formula  symmetry  case  functional  remark  result  experiment
Sc3B4N7  Cm  at 2 GPa  PBE0  -  calculated VBM–CBM gap 2.40 eV  -
Cu  Fm-3m, cubic  -  GGA-PBEsol  doubtful  bulk elastic modulus 176 GPa  bulk modulus = 137.3 GPa (fcc, 300 K, resonant ultrasound spectroscopy)
diopside (CaMgSi2O6)  C2/c, monoclinic  +0.75% uniaxial strain along [010]  PBE0@PBE  -  calculated E_g (direct) 7.508 eV  -
Ca2Pb3SnSb2  P-4m2, tetragonal  +1.5% shear strain between [110] and [001]  GGA-PBE  -  calculated VBM–CBM gap 0.00 eV  -
GaSe  -  2D sheet, +0.8% biaxial strain in its plane  PET-MAD-S 1.6 (machine-learned potential)  -  lowest optical phonon frequency at Γ (imaginary shown as negative) 53.21 cm⁻¹  -
Zn2NCl  P3m1, trigonal  +1% biaxial strain in the (0001) plane  PBE+D3(BJ)  without LO-TO splitting  ω_max(Γ) 587 cm⁻¹  -
layered Li2MnO3  C2/m, monoclinic  +1.5% uniaxial strain along [100], other dimensions held  RPBE  not the ground state  net magnetization 0.50 μB/atom  -
LiPSe2  Cm, monoclinic  -  GGA-PBE  doubtful: it includes the strain energy of another functional's geometry  formation enthalpy -0.48 eV/atom  -